Computed values

- Pt$_{3}$Ga$_{2}$Sb$_{2}$ (C2/m, monoclinic): PET-OMat-S (machine-learned potential) shear modulus (Hill average) 28.19 GPa, Young's modulus (Hill average) 77.81 GPa
- 2H-WTe2 (P63/mmc): optB88-vdW shear modulus (Hill average) 36.62 GPa, Young's modulus (Hill average) 90.32 GPa, elastic constant C11 143.9 GPa, elastic constant C12 38.26 GPa, elastic constant C13 23.99 GPa; vs observed: WTe2 (Pmn21): Young's modulus 149.1 GPa (monolayer)
- cubic InN: PBE+D3(BJ) shear modulus (Hill average) 50.49 GPa, Young's modulus (Hill average) 133.7 GPa, energy relative to the wurtzite structure 9.73 meV/atom, Poisson's ratio (Hill average) 0.324, Vickers hardness (empirical estimate) 7.624 GPa, longitudinal speed of sound in a polycrystal 5.386 km/s; vs observed: InN (P63mc): Vickers hardness 11.2 GPa
- rock-salt TaC (Fm-3m): PET-OMat-S (machine-learned potential) shear modulus (Hill average) 178.6 GPa, Young's modulus (Hill average) 452.4 GPa, elastic constant C11 667.0 GPa, elastic constant C12 151.3 GPa, elastic constant C44 139.2 GPa, Poisson's ratio (Hill average) 0.267; vs observed: shear modulus 216 GPa (room-temperature experiment of Brown et al. 1966), Young's modulus 560 GPa, C11 550 GPa (B1, single crystal, neutron data), C12 150 GPa (B1, single crystal, neutron data), C44 190 GPa (B1, single crystal, neutron data), Poisson's ratio 0.24 (experiment of Brown et al. 1966)
- Li$_{2}$AlGa$_{2}$As (P3m1, trigonal): PET-OMAD-S (machine-learned potential) shear modulus (Hill average) 25.08 GPa, Young's modulus (Hill average) 64.75 GPa, elastic constant C11 91.95 GPa, elastic constant C12 48.69 GPa, elastic constant C13 26.35 GPa, elastic constant C33 82.74 GPa
- In$_{3}$P$_{2}$Sb (P3m1, trigonal): DFT-PBE (remark: doubtful) shear modulus (Hill average) 21.48 GPa, Young's modulus (Hill average) 56.27 GPa, elastic constant C11 78.72 GPa, elastic constant C12 39.71 GPa, elastic constant C13 27.16 GPa, elastic constant C33 98.24 GPa
- YAlN$_{2}$ (R-3m, rhombohedral): MACE-MPA-0 (machine-learned potential) shear modulus (Hill average) 91.18 GPa, Young's modulus (Hill average) 235.2 GPa, elastic constant C11 323.2 GPa, elastic constant C12 142.1 GPa, elastic constant C13 82.52 GPa, elastic constant C33 419.0 GPa
- Sr$_{4}$P$_{3}$ (I-43d, cubic): PET-OMat-S (machine-learned potential) shear modulus (Hill average) 19.12 GPa, Young's modulus (Hill average) 49.16 GPa, elastic constant C11 78.98 GPa, elastic constant C12 17.77 GPa, elastic constant C44 13.82 GPa
- Zr$_{3}$GeO$_{8}$ (Immm, orthorhombic): rigid-ion Morse (force field) shear modulus (Hill average) 115.9 GPa, Young's modulus (Hill average) 302.8 GPa
- Ba$_{2}$TiNbTe$_{6}$ (P-3m1, trigonal): SevenNet-0 (machine-learned potential) shear modulus (Hill average) 3.47 GPa, Young's modulus (Hill average) 10.03 GPa, elastic constant C11 41.16 GPa, elastic constant C12 32.66 GPa, elastic constant C13 23.93 GPa, elastic constant C33 34.85 GPa
- diamond-cubic Si (Fd-3m), at 8 GPa: DFT-PBEsol shear modulus (Hill average) 62.03 GPa, Young's modulus (Hill average) 159.8 GPa, elastic constant C11 187.4 GPa, elastic constant C12 95.21 GPa, elastic constant C44 75.68 GPa; vs observed: Si (Fd-3m) at ambient pressure: shear modulus 63.7 GPa (300 K, sqrt(C44(C11-C12)/2) from single-crystal constants), Young's modulus 160 GPa (298 K), C44 79.57 GPa (single crystal, 298 K); Si (cubic, Fd-3m) at ambient pressure: C11 165.6 GPa (single crystal); Si (diamond, Fd-3m) at ambient pressure: C12 63.9 GPa (single crystal, pure)
- Pt$_{2}$GeSi (P4mm, tetragonal): PET-OMat-S (machine-learned potential) shear modulus (Hill average) 45.31 GPa, Young's modulus (Hill average) 123.9 GPa, Poisson's ratio (Hill average) 0.367, longitudinal speed of sound in a polycrystal 4.082 km/s, transverse speed of sound in a polycrystal 1.872 km/s, elastic Debye temperature 250.5 K
- Ti$_{4}$W$_{2}$CN (P-3m1, trigonal): SevenNet-0 (machine-learned potential) shear modulus (Hill average) 64.38 GPa, Young's modulus (Hill average) 176.0 GPa, elastic constant C11 326.6 GPa, elastic constant C12 187.0 GPa, elastic constant C13 150.6 GPa, elastic constant C33 348.4 GPa
- Hg$_{2}$Zn$_{2}$SeTe$_{3}$ (R3m, rhombohedral): PET-OMAD-S (machine-learned potential) shear modulus (Hill average) 16.29 GPa, Young's modulus (Hill average) 43.71 GPa, elastic constant C11 70.75 GPa, elastic constant C12 33.46 GPa, elastic constant C13 30.89 GPa, elastic constant C33 82.77 GPa
- Al$_{2}$AsSb (R3m, rhombohedral): PET-MAD-S 1.6 (machine-learned potential) shear modulus (Hill average) 31.94 GPa, Young's modulus (Hill average) 80.89 GPa, elastic constant C11 103.3 GPa, elastic constant C12 35.45 GPa, elastic constant C13 31.02 GPa, elastic constant C33 118.0 GPa
- In$_{3}$PAs$_{2}$ (Imm2, orthorhombic): GFN1-xTB (tight binding) shear modulus (Hill average) 17.28 GPa, Young's modulus (Hill average) 47.11 GPa, Poisson's ratio (Hill average) 0.363, Vickers hardness (empirical estimate) 2.609 GPa, longitudinal speed of sound in a polycrystal 3.905 km/s, transverse speed of sound in a polycrystal 1.808 km/s
- CdSnSeTe (P4/mmm, tetragonal): PET-MAD-S 1.6 (machine-learned potential) shear modulus (Hill average) 25.82 GPa, Young's modulus (Hill average) 66.20 GPa, elastic constant C11 94.55 GPa, elastic constant C12 47.06 GPa, elastic constant C13 21.34 GPa, elastic constant C33 90.46 GPa
- MgCaZnO$_{3}$ (P3m1, trigonal): MACE-MPA-0 (machine-learned potential) shear modulus (Hill average) 26.22 GPa, Young's modulus (Hill average) 71.60 GPa, elastic constant C11 137.2 GPa, elastic constant C12 65.72 GPa, elastic constant C13 55.95 GPa, elastic constant C33 167.5 GPa
- Mg$_{4}$GeSiO$_{8}$ (P3m1, trigonal): rigid-ion Morse (force field) shear modulus (Hill average) 49.31 GPa, Young's modulus (Hill average) 128.6 GPa, elastic constant C11 145.7 GPa, elastic constant C12 80.88 GPa, elastic constant C13 64.83 GPa, elastic constant C33 311.9 GPa
- Ge3Hf3N8 (P-6): MACE-MPA-0 (machine-learned potential) shear modulus (Hill average) 24.01 GPa, Young's modulus (Hill average) 66.65 GPa, elastic constant C11 121.1 GPa, elastic constant C12 89.25 GPa, elastic constant C13 70.99 GPa, elastic constant C33 199.8 GPa
- InGaS$_{2}$ (R3m, rhombohedral): PET-OMAD-S+D3(BJ) (machine-learned potential) shear modulus (Hill average) 23.87 GPa, Young's modulus (Hill average) 60.13 GPa, elastic constant C11 102.2 GPa, elastic constant C12 34.68 GPa, elastic constant C13 17.15 GPa, elastic constant C33 55.86 GPa
- Mn2Fe5Ni (Amm2): PET-OMat-S (machine-learned potential) shear modulus (Hill average) 64.53 GPa, Young's modulus (Hill average) 171.0 GPa
- Ni$_{8}$In$_{2}$Se (P4/mmm, tetragonal): PET-OMat-S (machine-learned potential) shear modulus (Hill average) 53.13 GPa, Young's modulus (Hill average) 142.4 GPa, elastic constant C11 196.5 GPa, elastic constant C12 123.0 GPa, elastic constant C13 126.1 GPa, elastic constant C33 191.7 GPa
- TaTiW2 (P2/m): SevenNet-0 (machine-learned potential) shear modulus (Hill average) 38.17 GPa, Young's modulus (Hill average) 108.1 GPa, Poisson's ratio (Hill average) 0.416, longitudinal speed of sound in a polycrystal 4.225 km/s, transverse speed of sound in a polycrystal 1.601 km/s, elastic Debye temperature 211.9 K
- In5P2As2Sb (Imm2): DFT-PBEsol (remark: doubtful) shear modulus (Hill average) 25.64 GPa, Young's modulus (Hill average) 66.79 GPa, Poisson's ratio (Hill average) 0.303, Vickers hardness (empirical estimate) 3.871 GPa, longitudinal speed of sound in a polycrystal 4.118 km/s, transverse speed of sound in a polycrystal 2.191 km/s
- BeZn$_{2}$Se$_{3}$ (Immm, orthorhombic): MACE-MPA-0 (machine-learned potential) shear modulus (Hill average) 42.39 GPa, Young's modulus (Hill average) 107.0 GPa
- In$_{2}$ClBr (R-3m, rhombohedral): DFT-PBEsol shear modulus (Hill average) 5.63 GPa, Young's modulus (Hill average) 15.56 GPa, elastic constant C11 30.52 GPa, elastic constant C12 15.87 GPa, elastic constant C13 20.57 GPa
- HfGeSi$_{4}$N$_{8}$ (F-43m, cubic): GFN1-xTB (tight binding) shear modulus (Hill average) 104.5 GPa, Young's modulus (Hill average) 265.8 GPa, elastic constant C11 305.0 GPa, elastic constant C12 137.5 GPa, elastic constant C44 121.3 GPa
- Fe$_{6}$MnPt (P4/mmm, tetragonal): PET-OMat-S (machine-learned potential) shear modulus (Hill average) 68.21 GPa, Young's modulus (Hill average) 178.7 GPa, elastic constant C11 263.4 GPa, elastic constant C12 66.98 GPa, elastic constant C13 135.3 GPa, elastic constant C33 206.8 GPa
- HfZr (R-3m, rhombohedral): SevenNet-l3i5 (machine-learned potential) shear modulus (Hill average) 23.29 GPa, Young's modulus (Hill average) 64.92 GPa, elastic constant C11 133.7 GPa, elastic constant C12 86.86 GPa, elastic constant C13 85.89 GPa, elastic constant C33 131.8 GPa
- KTiAsCl$_{2}$ (P-6m2, hexagonal): PET-OMat-S (machine-learned potential) shear modulus (Hill average) 9.06 GPa, Young's modulus (Hill average) 24.92 GPa, elastic constant C11 49.12 GPa, elastic constant C12 44.03 GPa, elastic constant C13 14.28 GPa, elastic constant C33 59.96 GPa
- B2 AgMg (Pm-3m, cubic): PET-OMAD-S (machine-learned potential) shear modulus (Hill average) 27.14 GPa, Young's modulus (Hill average) 71.73 GPa, elastic constant C11 80.31 GPa, elastic constant C12 60.41 GPa, elastic constant C44 51.66 GPa, Poisson's ratio (Hill average) 0.322; vs observed: C11 84 GPa (B2, single crystal, 298 K), C12 56.35 GPa (single crystal, 300 K, ultrasonic pulse-echo), C44 47.5 GPa (at 300 K, by ultrasonic pulse-echo, on a single crystal)